DFT results

Fe3Co2Mn [P-3m1] | MACE-MPA-0 (machine-learned potential) | enthalpy of formation 0.03 eV/atom
HgZnSeTe [Pmm2, no. 25] | Stillinger-Weber (force field) | frequency of the lowest Γ-point optical mode (negative values denote imaginary frequencies) 79.30 cm-1
ordered PdGe₀.₅Si₀.₅ [P2₁, no. 4] | SevenNet-l3i5 (machine-learned potential) (remark: doubtful: it relaxed to a cell whose proportions differ from the given one's by over 8%) | enthalpy of formation -0.41 eV/atom
selenospinel CuRh₂Se₄, +1% biaxial strain in the (110) plane, other dimensions held | CHGNet 0.3.0 (machine-learned potential) | ΔE vs. the undeformed cell 1.875 meV atom⁻¹ | average in-plane stress (tensile positive) 1.414 GPa
HgInAlTe₄ [I4̄, no. 82] | PBEsol | a-axis lattice constant 6.128 angstrom | lattice parameter c 12.25 angstrom | D_calc 6.159 g/cm^3 | average nearest-neighbour interatomic distance 2.691 angstrom
VPt₂Si₃ [Pmc2₁, no. 26], +2.4% biaxial strain in the (001) plane, other dimensions held | TPSS | electronic DOS in a window of about ±0.4 eV centered on the Fermi energy 0.385 states/eV per atom
ordered GaSe₀.₅S₀.₅, nanosheet | PBE (remark: doubtful) | EA 4.10 eV
VSiC₂ [P3m1, no. 156], on the lattice of NbSiC2 | PBE | electronic DOS in a window of about ±0.2 eV centered on the Fermi energy 0.403 states/eV per atom | Fermi velocity averaged over the Fermi surface 1.863 10⁵ m/s | spin polarisation of the electronic states near the Fermi level 55.19 % | largest atomic spin magnetic moment 0.791 μB
plumbous bromide [P6₃mc, no. 186] | PBE0 | calculated bandgap energy 4.08 eV; vs measured: PbBr2 (Pnma): band gap = 4.1 eV (8 K, two-photon excitation spectroscopy)
Pb₃HfNb₂O₉ [Cmmm, no. 65] | PBE | calculated bandgap energy 0.00 eV
LiYAgP2 [Pmmm] | PET-MAD-S 1.6 (machine-learned potential) (remark: doubtful: it relaxed to a cell whose proportions differ from the given one's by over 8%) | B0 74 GPa
Ba₃B₂As₄ [P2₁2₁2₁, no. 19], +2% biaxial strain in the (010) plane, other dimensions held | PBE (remark: doubtful) | conduction-band effective mass 0.81 m₀